Calculated properties

Task: estimate the RPBE result for a (001)-oriented surface of CrMn4Si2 in P4/nmm.
Answer: adsorption energy of O by RPBE -0.20 eV, adsorption energy of C by RPBE 2.36 eV and adsorption energy of C less that of O by RPBE 2.55 eV

Task: estimate the r2SCAN result for a (001)-oriented surface of NaLaMgTeO6 in Pc.
Answer: surface energy 1.29 J/m2

Task: estimate the r2SCAN+rVV10 result for RbKTl2Te4 in I422.
Answer: net magnetic moment 0.00 μB/atom

Q: What does r2SCAN+rVV10 give for Mg5Cd3Hf3SnO16 in P1?
A: The bulk modulus is 147 GPa.

Task: estimate the r2SCAN+U result for Co8(TeO4)(SO4)7 in Cmm2.
Answer: bulk modulus 77 GPa

Task: estimate the r2SCAN result for the (1-10) surface of Ti8Ge16O47Te in P1.
Answer: surface energy 0.69 J/m2

Q: What does HSE06 give for Ba2InAlO5 in Imma?
A: The net magnetic moment is 0.00 μB/atom.

Q: What does RPBE give for a (100)-oriented surface of BaIr4Sb12 in Im-3 (slab: large)?
A: The adsorption energy of OH by RPBE is -0.34 eV, the adsorption energy of OOH by RPBE is 3.05 eV and the adsorption energy of OH less that of OOH by RPBE is -3.39 eV.

Task: estimate the the study of a defect in DD-RSH-CAM (with r2SCAN's lattice and size correction) result for a H_{i} center in cuprous tetrachloroaluminate in I-4.
Answer: defect's donor level by DD-RSH-CAM, below the conduction-band bottom 4.41 eV, defect's acceptor level by DD-RSH-CAM, above the valence-band top 4.82 eV, defect's deepest level by DD-RSH-CAM, from the nearer band edge 3.27 eV and formation energy of interstitial H⁺ at the valence-band top, from H2 gas, by DD-RSH-CAM -1.36 eV

Q: What does r2SCAN+rVV10 give for arsenic dioxide in Pna21?
A: The volume is 10.4 Å³/atom.
Experimentally, AsO2 (Pnma) has a volume of 13.63 Å³/atom (diffraction).

Task: estimate the r2SCAN result for Li2Be7Nb2O11 in R3m.
Answer: density 4.20 g/cm³, energy above competing phases 49 meV/atom and cohesive energy 6.15 eV/atom

Q: What does PBEsol give for strontium oxyorthosilicate in P4/ncc?
A: The net magnetic moment is 0.00 μB/atom.

Q: What does r2SCAN give for ScNiB4 in Cmmm?
A: The shear modulus is 156 GPa and the Young's modulus is 379 GPa.

Task: estimate the r2SCAN result for Tc9Al8Ge10 in Pmm2.
Answer: density 7.92 g/cm³, energy above competing phases 22 meV/atom, cohesive energy 5.00 eV/atom and states at Fermi level 0.21 per eV per atom

Task: estimate the r2SCAN result for a (10-12)-oriented surface of YZrRe3Os in P63mc.
Answer: surface energy 2.63 J/m2

Task: estimate the r2SCAN result for AcAsS in C2/m.
Answer: net magnetic moment 0.00 μB/atom

Q: What does HSE06 give for Na12Nb4O15(O2) in Cm?
A: The calculated band gap is 5.01 eV.

Q: What does r2SCAN give for Cs2CaF4 in I4/mmm?
A: The volume is 21.4 Å³/atom.

Task: estimate the r2SCAN result for a (11-20)-oriented surface of Co4Ge in R-3m.
Answer: work function 4.72 eV

Task: estimate the RPBE result for the (101) surface of CeCoSi in Pnma.
Answer: adsorption energy of whole N2 in RPBE -0.53 eV

Task: estimate the r2SCAN result for a (100)-oriented surface of sulvanite-type copper tantalum sulfide in P-43m.
Answer: surface energy 0.49 J/m2

Q: What does r2SCAN give for Hf3NbC4 in Pm-3m?
A: The formation energy is -0.98 eV/atom.

Q: What does HSE06 give for Zr2GeAsS4 in P-3m1?
A: The formation energy is -1.32 eV/atom.

Q: What does r2SCAN give for Si4O7Te in P-3?
A: The volume is 20.4 Å³/atom.

Q: What does r2SCAN give for Hf10Ge4Si8SbTe in Pmm2?
A: The bulk modulus is 130 GPa.

Q: What does r2SCAN give for Zn3PCl2F in Pm?
A: The volume is 21.3 Å³/atom.

Q: What does r2SCANh give for In14Ga13Sb2P27 in R3?
A: The calculated band gap with spin-orbit coupling is 1.08 eV, the density is 4.55 g/cm³ and the energy above competing phases is 75 meV/atom.

Q: What does r2SCAN give for a (101)-oriented surface of Ca7LaW7SbO32 in P-4?
A: The surface energy is 0.75 J/m2.

Q: What does r2SCAN+rVV10 give for Cs2GeCl4 in P21212?
A: The density is 3.15 g/cm³, the energy above competing phases is 60 meV/atom and the cohesive energy is 3.30 eV/atom.

Task: estimate the r2SCAN+rVV10 result for CsGaSb4Si2Se12 in P-42c.
Answer: volume 29.4 Å³/atom

Task: estimate the r2SCAN+rVV10 result for Nb4P2S21 in C2.
Answer: calculated band gap 1.44 eV

Task: estimate the r2SCAN+D4 result for bismite (bismuth sesquioxide).
Answer: bulk modulus 62 GPa
Experiment gives Bi2O3 (P21/c) a bulk modulus of 85.4 GPa (alpha, monoclinic, powder, 300 K, high-pressure synchrotron XRD).